We ran MACE-MPA-0 (machine-learned potential) on tetragonal tin strontium niobium oxide (SnSrNb₂O₆) [P4/mmm] and found that its volume is 13.7 Å³ per atom.
We ran GGA-PBE on trigonal Mo₂SnCGe₂ [P3m1] and found that its volume is 16.3 Å³ per atom.
When rhombohedral intermetallic Mo₂Pt [R32] is calculated with vdW-DF, the volume is 16.1 Å³ per atom.
In experiments on LiAg2Al (Fm-3m), the volume is 15.74 Å³/atom (diffraction). We ran PET-MAD-S 1.6 (machine-learned potential) on cubic intermetallic LiAg₂Al [Fm3̄m] and found that its volume is 15.6 Å³ per atom.
We ran GGA-PBEsol on monoclinic magnesium cadmium oxide (Mg₅CdO₆) [C2/m] and found that its volume is 10.0 Å³ per atom.
We ran GGA-PBEsol on Cd2Zn3S5 [R3m] (+2.4% biaxial strain in the (0001) plane) and found that its volume is 22.0 Å³ per atom.
We ran PBE+D3(BJ) on Hf3ZrS4Se4 [P3m1] and found that its volume is 22.9 Å³ per atom.
When Sn3Ge13 [P3m1] is calculated with PET-OMat-S (machine-learned potential), the volume is 26.3 Å³ per atom.